Lattice constant a: theory against experiment

YCuSi (P63/mmc). Experiment gives 4.147 Å (diffraction). Calculations give 4.095 Å with r2SCAN and 4.085 Å with PBEsol.

Cs2MnF6 (Fm-3m). Measurements give 8.972 Å (powder, experimental value quoted from Hoppe and Hofmann) and 8.92 Å (K2PtCl6 type). Calculations give 8.882 Å with PBEsol.

CsCl-type MnAu. Measurements give 3.255 Å (β, CsCl type). Calculations give 3.198 Å with PBE.

EuCuSeF (P4/nmm). Experiment gives 4.057 Å (diffraction). Calculations give 3.957 Å with PBEsol.

YInO3 (P63cm). In the lab it is 6.26 Å (hexagonal YMnO3 type) and 6.273 Å (powder X-ray diffraction). Calculations give 6.27 Å with PBEsol, 6.288 Å with r2SCAN, 6.276 Å with PBE0, 6.21 Å with LDA and 6.306 Å with revPBE+D3.

LiRuF6 (R-3). Measurements give 5.074 Å (299 K, synchrotron powder XRD). Calculations give 5.297 Å with PBE, 5.031 Å with r2SCAN and 5.316 Å with HSE06.

PdAs2O6 (P-31m). Experiment gives 4.817 Å (5 K, neutron powder diffraction) and 4.82 Å (290 K, X-ray powder diffraction). Calculations give 4.881 Å with PBEsol, 4.931 Å with PBE and 4.854 Å with r2SCAN.

double perovskite Ba2CuWO6. Measurements give 5.564 Å (diffraction). Calculations give 5.524 Å with PBEsol and 5.584 Å with PBE.

Ti3GeC2 (P63/mmc). In the lab it is 3.08 Å (MAX phase). Calculations give 3.096 Å with PBE, 3.071 Å with HSE06, 3.065 Å with PBEsol, 3.091 Å with r2SCAN and 3.041 Å with LDA.

SrZn13 (Fm-3c). In the lab it is 12.239 Å (NaZn13 type (D2_3), X-ray diffraction), 12.22 Å (NaZn13 type (D2_3)) and 12.23 Å (NaZn13 type). Calculations give 12.02 Å with PBEsol.

CaNi2Si (P63/mmc). Measurements give 4.004 Å (diffraction). Calculations give 3.949 Å with PBEsol and 3.963 Å with r2SCAN.

Re2Co21B6 (Fm-3m). In the lab it is 10.513 Å (diffraction) and 10.494 Å (Cr23C6 type (tau)). Calculations give 10.42 Å with PBE.